How well do first-principles methods describe α-K2ZnBr4?

Volume: measured: 33.26 Å³/atom (291 K, diffraction) | calculated: PBE 35.9 Å³/atom; r²SCAN 33.56 Å³/atom; r2SCAN+rVV10 31.96 Å³/atom